DFT results

According to PET-OMAD-S (machine-learned potential), tetragonal NbMo₃ in P4/mmm, #123 has an atomic volume of 15.8 Å^3/atom.
According to PBEsol+D3(BJ), tetragonal CsHg₄P₂As in P4/mmm, #123 has a computed bandgap of 0.00 eV.
At the r²SCAN level, tetragonal AuCd₂AlSe₄ in I4̄2m, #121 (fixed AgCd₂AlSe₄ cell) (remark: without LO-TO splitting) shows a highest-frequency Γ mode without LO–TO splitting of 340 cm-1.
According to r²SCAN+SOC, monoclinic Ca₃Sn₂PbSe₆ in C2/m, #12 has a ΔE_mix vs. P4/mmm CaPbSe₂ and P4/mmm CaSnSe₂ of -0.371 meV atom⁻¹.
At the PET-OMat-S (machine-learned potential) level, MoZn3 in Pm-3m shows an atomic volume of 14.5 Å^3/atom.
At the RPA@r²SCAN level, AsSeCl in P21/m shows an E_f of -0.37 eV/atom.
According to HSE, TbMn2B2 in I4/mmm (remark: not the ground state) has an average DOS within approximately ±0.2 eV of the Fermi level of 0.302 states/eV per atom, a spin polarization near E_F of -3.10 % and a largest local magnetic moment (spin contribution) of 5.965 Bohr magnetons.
According to r²SCAN-L, tetragonal LaRh₂B₂N in I4/mmm, #139 has an atomic volume of 12.7 Å^3/atom.
According to DD-RSH-CAM, CdIn2Se4 in I-42m has a computed E_g^dir of 1.971 eV. When CdIn2Se4 (P-42m) is measured, the smallest direct gap is 1.72 eV (photocurrent spectral response in a photoelectrochemical cell).
At the r²SCAN level, tetragonal YLuV₂Se₈ in I4̄, #82 (biaxially strained by +1.5% in the (001) plane) shows an elastic strain energy of 3.315 meV atom⁻¹ and a mean in-plane stress σ_∥ (positive = tensile) of 1.417 GPa.
At the HSE level, orthorhombic Cs₂TiSe₃ in Cmcm, #63 (biaxially strained by +1% in the (010) plane) shows a longest Se–X distance (X = first-shell neighbor) of 2.534 Å and a lattice strain perpendicular to the (010) planes of -0.736 %.
According to GGA-PBEsol, tetragonal MgHg₄Se₅ in I4̄, #82 has a lowest zone-center optical phonon frequency (negative if imaginary) of 23.34 cm-1.